Simulation summary

Sr2CoGe2O7 (P-421m) was studied in r2SCAN meta-GGA, where its highest spin moment of any atom equals 2.530 Bohr magnetons. In experiments on it, the ordered moment is 2.81 μB (for Co, 2.5 K, neutron powder diffraction). Within DFT-LDA, Li2TlAsSe2S2 (Fmm2, #42) is found to have a conduction-band effective mass of 0.38 m_0. a monoclinic calcium gold germanide Ca<sub>2</sub>AuGe<sub>2</sub>(010) slab (C2/m) (6.6 Å slab) was studied in optB88-vdW (remark: doubtful: it includes the strain energy of another functional's geometry), where its surface energy σ equals 1.14 J m-2. The (110) surface of tetragonal RuNi<sub>4</sub>Al<sub>5</sub> intermetallic (P4/mmm) (8.2 Å slab) was studied in HSE06 hybrid DFT, where its DOS near E<sub>F</sub> (about ±0.2 eV) equals 0.425 states/eV per atom.